rVV10 predicts that delta-Y2S3 (space group P21/m) has an a of 10.235 angstrom, a b of 4.044 angstrom, a cell parameter along the c axis of 17.747 angstrom and a lattice parameter β of 98.58 °.
vdW-DF3-opt2 gives CsTi3Bi5 (space group #191) an a of 5.780 angstrom and a cell parameter along the c axis of 9.375 angstrom.
When LaCuOS (P4/nmm) is measured, a = 3.993, c = 8.553 Å (ZrCuSiAs type). HSEsol gives LaCuOS (space group P4/nmm) an a of 3.945 angstrom and a cell parameter along the c axis of 8.432 angstrom.
Experimentally, Sc5Pb3 (P63/mcm) has a = 8.467, c = 6.158 Å (diffraction). r²SCAN+rVV10 gives Sc5Pb3 (space group #193) an a of 8.480 angstrom and a cell parameter along the c axis of 6.155 angstrom.
Experimentally, RuSe2 (Pa-3) has a = 5.942 Å (powder, 300 K, synchrotron X-ray diffraction). r²SCAN-L predicts that RuSe2 (space group Pa-3) has an a of 6.008 angstrom.
In the lab, NaBr (Fm-3m) shows a = 5.95 Å (rock salt, X-ray diffraction). MS2 predicts that rock-salt NaBr (space group Fm-3m) has an a of 5.919 angstrom.
vdW-DF3-opt2 predicts that KSi2P3 (space group #15) has an a of 10.145 angstrom, a b of 10.145 angstrom, a cell parameter along the c axis of 20.976 angstrom and a lattice parameter β of 96.95 °.
When EuIr2Si2 (I4/mmm) is measured, a = 4.074, c = 10.108 Å (diffraction). vdW-DF3-opt2 gives EuIr2Si2 (space group #139) an a of 4.098 angstrom and a cell parameter along the c axis of 10.105 angstrom.
When MgF2 (P42/mnm) is measured, a = 4.62, c = 3.05 Å (rutile). LDA predicts that rutile MgF2 (space group P42/mnm) has an a of 4.555 angstrom and a cell parameter along the c axis of 3.012 angstrom.
In experiments on CsYTe3O8 (R-3), a = 7.377, c = 28.933 Å (298 K, diffraction). revPBE+D3 gives CsYTe3O8 (space group #148) an a of 7.360 angstrom and a cell parameter along the c axis of 28.986 angstrom.
In the lab, Fe2BP3O12 (P63/m) shows a = 8.035, c = 7.416 Å (hexagonal, single crystal). RPBE predicts that Fe2BP3O12 (space group #176) has an a of 8.255 angstrom and a cell parameter along the c axis of 7.635 angstrom.
When Na3AlF6 (P21/c) is measured, a = 5.414 Å (monoclinic alpha phase, 295 K, P21/n setting, diffraction, on the paper's own axes). MS2 gives Na3AlF6 (space group #14) an a of 5.368 angstrom, a b of 5.587 angstrom, a cell parameter along the c axis of 9.393 angstrom and a lattice parameter β of 124.63 °.
As measured, CeN (Fm-3m) has a = 5.01 Å (NaCl type, structure type probable). HSE06 predicts that NaCl-type CeN has an a of 5.183 angstrom.
vdW-DF2 gives HgCdSBr (space group #65) an a of 9.952 angstrom, a b of 17.951 angstrom and a cell parameter along the c axis of 5.670 angstrom.
Experiment gives Mn2B (I4/mcm) a = 5.148, c = 4.208 Å (CuAl2 type, X-ray diffraction). revPBE+D3 gives tetragonal Mn2B (space group #140) an a of 5.019 angstrom and a cell parameter along the c axis of 4.097 angstrom.
PBE0 gives OsO4 (space group #15) an a of 9.984 angstrom, a b of 4.951 angstrom, a cell parameter along the c axis of 9.254 angstrom and a lattice parameter β of 116.35 °.
In experiments on NdTe2 (P4/nmm), a = 4.413, c = 9.026 Å (diffraction). r2SCAN gives NdTe2 (space group #129) an a of 4.518 angstrom and a cell parameter along the c axis of 9.147 angstrom.
In experiments on GaN (P63mc), a = 3.19, c = 5.189 Å. revPBE+D3 predicts that hexagonal GaN has an a of 3.192 angstrom and a cell parameter along the c axis of 5.203 angstrom.
When HgIn2Se4 (I-4) is measured, a = 5.764, c = 11.8 Å. optB88-vdW predicts that HgIn2Se4 (space group #82) has an a of 5.936 angstrom and a cell parameter along the c axis of 11.719 angstrom.
Experimentally, LaNi12B6 (Cmc21) has a = 9.598, b = 7.414, c = 11.075 Å (diffraction, on the paper's own axes). rev-vdW-DF2 predicts that LaNi12B6 (space group Cmc21) has an a of 9.571 angstrom, a b of 7.378 angstrom and a cell parameter along the c axis of 11.039 angstrom.
When Cs2CuCl4 (Pnma) is measured, a = 9.76, b = 7.609, c = 12.397 Å (diffraction, on the paper's own axes). B3LYP predicts that Cs2CuCl4 (space group Pnma) has an a of 10.143 angstrom, a b of 7.921 angstrom and a cell parameter along the c axis of 12.797 angstrom.
Experimentally, Ba3Dy2P4S16 (Pbcn) has a = 19.112, b = 10.265, c = 12.602 Å (293 K, diffraction, on the paper's own axes). r2SCAN gives Ba3Dy2P4S16 (space group #60) an a of 19.277 angstrom, a b of 10.345 angstrom and a cell parameter along the c axis of 12.702 angstrom.
When TiO2 (I41/amd) is measured, a = 3.784, c = 9.515 Å (anatase). optB88-vdW gives anatase TiO2 (space group #141) an a of 3.800 angstrom and a cell parameter along the c axis of 9.589 angstrom.
Experiment gives ZrO2 (P21/c) a = 5.147, b = 5.205, c = 5.319 Å (powder XRD, on the paper's own axes). SCAN predicts that baddeleyite (ZrO2) has an a of 5.154 angstrom, a b of 5.223 angstrom, a cell parameter along the c axis of 5.327 angstrom and a lattice parameter β of 99.42 °.
As measured, AgAuTe4 (P2/c) has b = 4.478 Å (X-ray structure refinement, on the paper's own axes). PBE0 predicts that AgAuTe4 (space group #13) has an a of 9.025 angstrom, a b of 4.677 angstrom, a cell parameter along the c axis of 10.140 angstrom and a lattice parameter β of 123.73 °.
In experiments on NaBaP3O9 (P212121), a = 5.785, b = 11.055, c = 12.278 Å (diffraction, on the paper's own axes). LDA gives NaBaP3O9 (space group P212121) an a of 5.650 angstrom, a b of 10.897 angstrom and a cell parameter along the c axis of 12.100 angstrom.
In experiments on RbClO3 (R3m), a = 6.089, c = 8.174 Å. vdW-DF-cx predicts that RbClO3 (space group #160) has an a of 6.068 angstrom and a cell parameter along the c axis of 8.189 angstrom.
When Fe3Si (Fm-3m) is measured, a = 5.64 Å. LAK gives D03 Fe3Si an a of 5.761 angstrom.
Experiment gives CdIn2Te4 (I-4) a = 6.205, c = 12.41 Å (defect chalcopyrite, 298 K). r²SCAN+rVV10 gives defect chalcopyrite CdIn2Te4 an a of 6.292 angstrom and a cell parameter along the c axis of 12.475 angstrom.
As measured, RbSb (P212121) has a = 7.315, b = 7.197, c = 12.815 Å (on the paper's own axes). revPBE predicts that RbSb (space group #19) has an a of 7.490 angstrom, a b of 7.682 angstrom and a cell parameter along the c axis of 13.298 angstrom.
When BiOI (P4/nmm) is measured, a = 3.99, c = 9.14 Å (PbFCl type). vdW-DF3-opt2 gives tetragonal BiOI (space group P4/nmm) an a of 4.009 angstrom and a cell parameter along the c axis of 9.170 angstrom.
r²SCAN+rVV10 gives FeTe2O5Br (space group #14) an a of 13.375 angstrom, a b of 6.589 angstrom, a cell parameter along the c axis of 14.234 angstrom and a lattice parameter β of 108.22 °.